Experiment gives UN (Fm-3m) a volume of 14.56 Å³/atom (diffraction). Within r2SCAN+D3, UN (Fm-3m) is found to have a volume of 14.6 Å³ per atom. Experimentally, Ba2TiO4 (P21/c) has a volume of 17.61 Å³/atom (diffraction). monoclinic dibarium titanate was studied in SCAN, where its volume equals 17.7 Å³ per atom. Experiment gives La3CuO2S3 (Pnma) a volume of 19.20 Å³/atom (diffraction). orthorhombic La3CuO2S3 (Pnma, #62) was studied in DFT-PBE, where its volume equals 19.4 Å³ per atom. Experimentally, VB2 (P6/mmm) has a volume of 7.82 Å³/atom (diffraction). AlB2-type VB2 (P6/mmm) was studied in HSEsol, where its volume equals 7.5 Å³ per atom. In the lab, BiCu3O2(SeO3)2Cl (Pmmn) shows a volume of 14.73 Å³/atom (diffraction). francisite (BiCu3O2(SeO3)2Cl) was studied in HSE06+D3, where its volume equals 14.4 Å³ per atom. Within HSE06+D3, tetragonal CsInCl3 (I4/m, #87) is found to have a volume of 31.2 Å³ per atom. Experimentally, InI (Cmcm) has a volume of 37.20 Å³/atom (diffraction). InI (Cmcm) was studied in DFT-r2SCAN, where its volume equals 37.8 Å³ per atom. Measurements on CaC2 (P-1) find a volume of 16.32 Å³/atom (diffraction). tetragonal CaC2 (calcium dicarbide) (I4/mmm, #139) was studied in optB88-vdW, where its volume equals 15.7 Å³ per atom. Experiment gives HfSi (Pnma) a volume of 16.97 Å³/atom (diffraction). Within PET-MAD (a learned potential that was trained on r2SCAN), at its own relaxed structure and not DFT's, FeB-type hafnium monosilicide (Pnma, #62) is found to have a volume of 16.9 Å³ per atom. Measurements on RbH (Fm-3m) find a volume of 27.50 Å³/atom (diffraction). rock-salt rubidium hydride was studied in PET-OMATPES (a learned potential that was trained on r2SCAN), at its own relaxed structure and not DFT's, where its volume equals 27.0 Å³ per atom. As measured, TiBr4 (Pa-3) has a volume of 35.67 Å³/atom (diffraction). Within MS2, TiBr4 (Pa-3) is found to have a volume of 40.2 Å³ per atom. Within HSEsol, C14 Laves phase NbFe2 (P6_3/mmc, #194) is found to have a volume of 13.9 Å³ per atom.